DFT results

r²SCAN+rVV10 predicts that BiV4O8(AsO4)3 (P-4) has a shear modulus of 29 GPa and a Young's modulus of 73 GPa.
r2SCAN meta-GGA gives Hf3B3Sb2 (P-3m1, no. 164) a net moment of 0.00 μB/atom.
r²SCAN+rVV10 gives fergusonite LaNbO4 a volume of 13.8 Å³/atom. In experiments on it, the volume is 13.95 Å³/atom (diffraction).
r2SCAN meta-GGA gives Ba3Ta3O10 (Cmmm, no. 65) an energy of formation of -3.21 eV/atom.
r2SCAN meta-GGA predicts that Hf2Ta3Si4 (Pnma) has an energy of formation of -0.80 eV/atom.
r2SCAN meta-GGA gives CuInPb2 (Ccce) a density of 9.83 g/cm³, an energy above competing phases of 72 meV/atom, a cohesive energy of 2.94 eV/atom and a states at Fermi level of 0.42 per eV per atom.
r2SCAN meta-GGA predicts that Mn40Fe15P (P1, no. 1) has an energy of formation of 0.07 eV/atom.
r2SCAN meta-GGA gives sulvanite-type Cu3TaS4 an energy of formation of -0.72 eV/atom.
r²SCAN+rVV10 predicts that CdIn2GeP4 (I-4, no. 82) has a volume of 23.8 Å³/atom.
RPA, on RPBE's structures gives an Ir2Nb4N3(0001) slab (R3m, no. 160) (sites: 1) an adsorption energy of F in the RPA of 0.55 eV.
r²SCAN, against HSE06's band edges predicts that Ca on Y's site in Sr3Y4O9 (C2/m) has a dopant acceptor level above the valence-band top of 1.08 eV and a defect's deepest level, from the nearer band edge of 1.08 eV.
r2SCAN meta-GGA gives V_{Ga}^{0} in W2GaB2 (Pmmn, no. 59) (in the gallium-rich limit) a defect formation energy of -0.32 eV.
r2SCAN meta-GGA gives a BaNb2O6(110) slab (P4, no. 75) (remark: may be polar) a surface energy of 1.12 J/m2.
r2SCAN meta-GGA gives CaNi3ZnC (P6/mmm, no. 191) a bulk modulus of 137 GPa.
HSE06 hybrid DFT gives chalcopyrite CdSnAs2 (I-42d, no. 122) a net moment of 0.00 μB/atom.
r2SCAN meta-GGA predicts that Lu2Sc4WN8 (Imm2) has a net moment of 0.00 μB/atom.
r²SCAN+rVV10 gives a MgZnSe2(010) slab (Pmn2_1, no. 31) a surface energy of 0.54 J/m2.
HSE06 hybrid DFT predicts that Mg38GeO40 (Pm, no. 6) has a net moment of 0.00 μB/atom.
r2SCAN meta-GGA gives Ru4Zn2Si3 (I4/mmm, no. 139) a shear modulus of 92 GPa and a Young's modulus of 241 GPa.
r2SCAN meta-GGA predicts that TiVP4 (Cm, no. 8) has a computed band gap of 0.00 eV.
r2SCAN meta-GGA predicts that BaSc2Cu9 (R-3m, no. 166) has a volume of 15.6 Å³/atom.
r2SCAN meta-GGA gives a MnGa6(001) slab (P2_1/m, no. 11) a work function of 4.17 eV.
r2SCAN meta-GGA predicts that Y6CdTcSi8O28 (P1) has a bulk modulus of 116 GPa.
r2SCAN meta-GGA predicts that Hf3Rh2Bi2 (I4/mmm, no. 139) has a bulk modulus of 47 GPa.